Calculated properties

Compound & Space group & System & experiment & Functional & Remark & Calculated band gap [eV] \\
\hline
FeSi-type ruthenium monosilicide & #198 & uniaxially strained by -3% along [111] & unstrained RuSi (P213): band gap = 0.31 eV (activated resistivity) & WC & - & 0.18 \\
BaSc2HfO6 & #123 & with the lattice vectors of BaAl2HfO6 & - & HSE06 & - & 2.94 \\
Al4PAs2Sb & Amm2 & - & - & LDA & - & 0.65 \\
ScAl3O6 & #146 & ε_biax = -1.5% in the (0001) plane & - & GW (G0W0 from PBE) & - & 8.25 \\
silver indium telluride & #160 & ε_biax = +1.6% in the (11-20) plane & unstrained AgInTe2 (I-42d): band gap = 0.95 eV (300 K, thermal gap) & GGA-PBEsol & - & 0.00 \\
alpha-zirconium nitride chloride & #59 & - & ZrNCl (R-3m): band gap = 2.5 eV & GW (G0W0 from PBE) & - & 2.96 \\
4H-SiC & P63mc & +1% biaxial strain in the (0001) plane & unstrained SiC (4H, P63mc): band gap = 3.2 eV (300 K) & GLLB-SC & - & 3.65 \\
CaF2-type nickel disilicide & - & - & - & BLYP & - & 0.00 \\
GeSi2O6 & C2 & +1% biaxial strain in the (001) plane & - & PBE+D3(BJ) & - & 4.66 \\
PbFCl-type zirconium oxysulfide & - & -3% [110] uniaxial strain, lateral dimensions fixed & - & GGA-PBE & - & 0.64 \\
CdZn2SnSe2Te2 & #35 & - & - & HSE06@PBE & - & 0.87 \\
InAlAsP & #25 & +2% [100] uniaxial strain, lateral dimensions fixed & - & GGA-PBEsol & - & 0.76 \\
InGaO3 & #148 & uniaxially strained by -0.5% along [1-100] & unstrained InGaO3 (β-Ga2O3 type, C2/m): band gap = 3.3 eV (approximate) & GGA-PBEsol & - & 1.68 \\
AlBAs2 & #187 & - & - & LAK & - & 0.00 \\
SnSb2S2Te2 & #160 & ε_biax = +2.4% in the (0001) plane & - & HSE06 & doubtful: the step to a band edge, which was taken from another method's bands, may not hold here & 0.29 \\
titanium dioxide & #137 & with the lattice vectors of HfO2 & unstrained TiO2 (phase not stated): band gap = 3.0 eV (298 K) & WC & - & 1.75 \\
NaCuH2S2 & #49 & - & - & HSE03 & - & 2.80 \\
TiGeO4 & #65 & - & - & HSEsol & - & 2.79 \\
ScB2N3 & Fmm2 & on the lattice of AlB2N3 & - & r²SCAN+rVV10 & - & 0.00 \\
HZO & #115 & ε_biax = +0.5% in the (001) plane & - & WC & - & 4.14 \\
Au & Fm-3m & at 4 GPa & Au (Fm-3m) at ambient pressure: band gap = 0 eV (a metal, no gap) & revPBE & - & 0.00 \\
Hf2TiVO8 & Cmm2 & - & - & GGA-PBEsol & - & 0.00 \\
BaCa2F6 & #164 & ε_biax = +0.8% in the (0001) plane & - & HSE06@PBE & - & 8.80 \\
In2GeSiO7 & #8 & - & - & PBE0@PBE & - & 4.96 \\